Simulation summary

DFT-PBEsol gives CoNiSi4 (space group I41/amd) a volume per atom of 12.7 A^3/atom.

DFT-PBE predicts that monoclinic PdPt2Ni3Ge2Si (space group Pm) has a volume per atom of 13.9 A^3/atom.

DFT-PBEsol gives trigonal Al5GaN6 (space group P31m) a volume per atom of 10.6 A^3/atom.

r²SCAN+D3(BJ)-ATM predicts that orthorhombic Ti4N4Cl3Br (space group Fmm2) has a volume per atom of 17.2 A^3/atom.

DFT-PBEsol gives monoclinic PbGeSi4N8 (space group Pm) a volume per atom of 11.9 A^3/atom.

DFT-PBEsol predicts that orthorhombic manganese monoarsenide (space group Pnma) has a volume per atom of 13.6 A^3/atom.

DFT-PBE gives monoclinic SnPbSTe (space group Cm) a volume per atom of 29.9 A^3/atom.

rev-vdW-DF2 gives cubic Al4AsP3 (space group P-43m) a volume per atom of 21.4 A^3/atom.

WC predicts that cubic Al3InP4 (space group P-43m) has a volume per atom of 21.9 A^3/atom.

SevenNet-0 (machine-learned potential) predicts that orthorhombic CdInGaO4 (space group Imma) has a volume per atom of 13.2 A^3/atom.

DFT (r2SCAN) gives monoclinic PbSi5Ge4C2 (space group Cm) a volume per atom of 18.7 A^3/atom.

In experiments on Sr2GaTaO6 (I4/m), the volume is 12.27 Å³/atom (298 K, diffraction). MACE-MPA-0+D3(BJ) (machine-learned potential) predicts that tetragonal strontium gallium tantalate (space group I4/m) has a volume per atom of 12.4 A^3/atom.

MACE-MPA-0 (machine-learned potential) predicts that monoclinic KH2OBr2Cl (space group Pc) has a volume per atom of 26.8 A^3/atom.

MACE-MPA-0 (machine-learned potential) predicts that orthorhombic RuIrCo (space group Imm2) has a volume per atom of 13.2 A^3/atom.

In experiments on Ba (Im-3m), the volume is 62.50 Å³/atom (5 K, diffraction). DFT-PBEsol gives cubic elemental barium (space group Im-3m) a volume per atom of 58.5 A^3/atom.

PET-OMAD-S+D3(BJ) (machine-learned potential) gives trigonal HfSSe (space group P3m1) a volume per atom of 21.4 A^3/atom.

DFT-PBEsol predicts that rhombohedral CdZnSSe (space group R3m) has a volume per atom of 23.6 A^3/atom.

In experiments on ScF3 (Pm-3m), the volume is 16.15 Å³/atom (300 K, diffraction). PET-MAD-S 1.6 (machine-learned potential) gives rhombohedral scandium(III) fluoride (space group R-3c) a volume per atom of 16.3 A^3/atom.

When NiZn (P4/mmm) is measured, the volume is 12.19 Å³/atom (diffraction). PET-MAD-S 1.6 (machine-learned potential) gives L10 NiZn (space group P4/mmm) a volume per atom of 11.5 A^3/atom.

r²SCAN+D3(BJ) predicts that monoclinic Hf3Zr2S10 (space group C2/m) has a volume per atom of 22.4 A^3/atom.

PET-OMat-S (machine-learned potential) gives trigonal In3AlGa2N6 (space group P31m) a volume per atom of 13.7 A^3/atom.

RPBE predicts that monoclinic CdMgZnO3 (space group Cm) has a volume per atom of 14.3 A^3/atom.

SevenNet-l3i5 (machine-learned potential) gives HfTiO4 (space group P21/m) (remark: doubtful: it relaxed to a cell whose proportions differ from the given one's by over 8%) a volume per atom of 11.0 A^3/atom.

DFT-PBEsol predicts that tetragonal PtAu (space group P4/mmm) has a volume per atom of 16.0 A^3/atom.

PET-OMat-S (machine-learned potential) gives monoclinic Na2CdSnSe4 (space group C2/m) a volume per atom of 25.1 A^3/atom.

Experimentally, Ca3NSb (Pm-3m) has a volume of 22.87 Å³/atom (diffraction). DFT (r2SCAN) predicts that cubic Ca3NSb (space group Pm-3m) has a volume per atom of 22.9 A^3/atom.

DFT-PBEsol gives hexagonal FeCo3 (space group P-6m2) a volume per atom of 10.5 A^3/atom.

In experiments on CdSiO3 (P21/c), the volume is 12.62 Å³/atom (293 K, diffraction). MACE-MPA-0 (machine-learned potential) gives rhombohedral cadmium metasilicate (space group R32) a volume per atom of 10.5 A^3/atom.

DFT-PBE gives L10 CuNi (space group P4/mmm) a volume per atom of 11.4 A^3/atom.

MACE-MPA-0 (machine-learned potential) gives orthorhombic Ti2NbCN2 (space group Imm2) a volume per atom of 10.1 A^3/atom.

DFT-PBE gives tetragonal LaLu3O4Cl4 (space group I4mm) (remark: doubtful) a volume per atom of 19.4 A^3/atom.

MACE-MPA-0 (machine-learned potential) predicts that rhombohedral ZnCdSc4O8 (space group R3m) has a volume per atom of 13.1 A^3/atom.